Computed values

We ran r2SCAN on lead monoselenide (PbSe) in Cmcm, No. 63 (remark: without LO-TO splitting) and found that its top zone-centre optical mode is 141 cm⁻¹.
When La2SiO4Se in Pbcm, No. 57 is calculated with HSE06 (remark: without LO-TO splitting), the top zone-centre optical mode is 958 cm⁻¹.
When disilver oxalate (AgCO2) in P2_1/c, No. 14 is calculated with r2SCAN+rVV10 (remark: without LO-TO splitting), the top zone-centre optical mode is 1651 cm⁻¹.
We ran r2SCAN on CuSc3SiS7 in P63 (remark: without LO-TO splitting) and found that its top zone-centre optical mode is 534 cm⁻¹.
We ran r2SCAN+rVV10 on NaGeP in R3m (remark: without LO-TO splitting) and found that its top zone-centre optical mode is 372 cm⁻¹.
We ran r2SCAN on SrAlHO2 in Ima2, No. 46 (remark: without LO-TO splitting) and found that its top zone-centre optical mode is 1097 cm⁻¹.
We ran r2SCAN on SrTa2O6 in Pnma (remark: without LO-TO splitting) and found that its top zone-centre optical mode is 911 cm⁻¹.
When Ca2(CN2)F2 in P-3m1, No. 164 is calculated with HSE06 (remark: without LO-TO splitting), the top zone-centre optical mode is 2182 cm⁻¹.
When copper indium chloride (CuInCl2) in I-4m2, No. 119 is calculated with r2SCAN (remark: without LO-TO splitting), the top zone-centre optical mode is 208 cm⁻¹.
When BST 50/50 (BaSrTi2O6) in R3m, No. 160 is calculated with r2SCAN (remark: without LO-TO splitting), the top zone-centre optical mode is 805 cm⁻¹.
When rhombohedral lanthanum oxide fluoride is calculated with r2SCAN (remark: without LO-TO splitting), the top zone-centre optical mode is 483 cm⁻¹.
We ran PBEsol on holmium bismuth cadmium oxide (HoBiCd2O6) in R3, No. 146 (remark: without LO-TO splitting) and found that its top zone-centre optical mode is 622 cm⁻¹.
When zirconium chloride (ZrCl4) in P2/c, No. 13 is calculated with r2SCAN+rVV10 (remark: without LO-TO splitting), the top zone-centre optical mode is 405 cm⁻¹.
When SbSeI in P3m1 is calculated with r2SCAN+rVV10 (remark: without LO-TO splitting), the top zone-centre optical mode is 198 cm⁻¹. Experimentally, SbSeI (Pnma) has a highest zone-centre phonon of 207 cm⁻¹ (film, Raman).
When lithium bismuth tin telluride (LiBiSn2Te4) in C2/m, No. 12 is calculated with r2SCAN+rVV10 (remark: without LO-TO splitting), the top zone-centre optical mode is 192 cm⁻¹.
When cesium gold phosphide (Cs2AuP) in Cmcm, No. 63 is calculated with r2SCAN+rVV10 (remark: without LO-TO splitting), the top zone-centre optical mode is 302 cm⁻¹.